As measured, undoped Mg2PN3 (Cmc21) has a band gap of 5.0 eV (powder, diffuse reflectance). With DFT-HSE06, we obtain for Co substituting for P in Mg2PN3 [Cmc21] (25% Co) a calculated max. energy gap near E$_{F}$ of 2.221 eV and a calculated energy gap between occupied and unoccupied states of 2.209 eV. Calculations on a Vac$_{\mathrm{Sb}}$ (q = 0) center (site 1 of 3) in ScSb$_{3}$Se$_{6}$ [No. 8] (supercell of 30 atoms) with r2SCAN+D3(BJ)-ATM (remark: doubtful: the moment doesn't fit the electron count, so bands are partly filled on this k-mesh) yield a calculated max. energy gap near E$_{F}$ of 0.683 eV and a calculated energy gap between occupied and unoccupied states of 0.000 eV. With DFT-r2SCAN, we obtain for a (110) surface slab of Sc$_{2}$CoGa (about 9 Å thick, with aluminum in place of the outermost gallium) an electronic DOS in a window of about ±0.2 eV centered on the Fermi energy of 0.843 states/eV per atom. With DFT (LDA), we obtain for a Vac$_{\mathrm{Ga}}$ (q = 0) center (next to 2 As and 2 Sb) in Ga$_{6}$PAs$_{2}$Sb$_{3}$ [No. 8] (supercell of 36 atoms) a calculated energy gap between occupied and unoccupied states of 0.000 eV. Calculations on a Vac$_{\mathrm{Zn}}$ (q = 0) center in TiPtNiZn [No. 119] (supercell of 32 atoms) with DFT-PBEsol (remark: doubtful: the average over energy may be far from the value at the Fermi level itself, and can even change the other way) yield an electronic DOS in a window of about ±0.4 eV centered on the Fermi energy of 0.513 states/eV per atom. With r2SCANh, we obtain for a Vac$_{\mathrm{Ag}}$ (q = 0) center in Rb$_{5}$AgSb$_{2}$ [No. 166] (supercell of 32 atoms) (remark: doubtful) a calculated max. energy gap near E$_{F}$ of 0.731 eV and a calculated energy gap between occupied and unoccupied states of 0.731 eV. Calculations on Sc$_{3}$Se$_{2}$S [No. 71] with r2SCAN+SOC yield an electronic DOS in a window of about ±0.2 eV centered on the Fermi energy of 0.515 states/eV per atom. Calculations on a Mo$_{\mathrm{W}}$ center (next to 2 Se and 4 Te) in a sheet of W$_{2}$SeTe$_{3}$ (1 in every 12 substituted) with DFT-HSE06 (remark: doubtful) yield an ionisation energy of 5.29 eV. With DFT-r2SCAN, we obtain for a Ta$_{\mathrm{Zr}}$ center in NaZr$_{2}$AsTe$_{2}$ [No. 166] (1 in every 8 substituted) an energy of substitution of 2.24 eV. With MACE-MPA-0 (machine-learned potential), we obtain for an ultrathin sheet of Ag$_{2}$RhBr$_{6}$ [No. 162] (1 ML) (remark: doubtful: it includes the strain energy of another functional's geometry) an E$_{form}$ of -0.52 eV per atom. With r2SCAN+rVV10, we obtain for MnSbS$_{2}$Cl [No. 62] (remark: not the ground state) a highest spin moment of any atom of 4.492 μB. With OFR2, we obtain for Rh$_{2}$Pd [No. 139] an electronic DOS in a window of about ±0.4 eV centered on the Fermi energy of 1.624 states/eV per atom. With DFT-PBEsol, we obtain for Sr$_{6}$InAl [No. 139] an incompressibility of 18 GPa. Calculations on S substituting for O in CaCuO2 [P4/mmm] (1 in 16) with r2SCAN+D4 yield an electronic DOS in a window of about ±0.4 eV centered on the Fermi energy of 0.180 states/eV per atom. With DFT-HSE06, we obtain for a (110)-oriented surface of MnFeGa [No. 107] (9.2 Å thick film) (remark: doubtful: the result may owe much to the strain of another method's geometry) a WF of 4.45 eV. With DFT-PBEsol, we obtain for a (100)-oriented surface of Ta$_{5}$Pt [No. 12] (4.8 Å thick film) (remark: doubtful) an electronic DOS in a window of about ±0.2 eV centered on the Fermi energy of 1.343 states/eV per atom.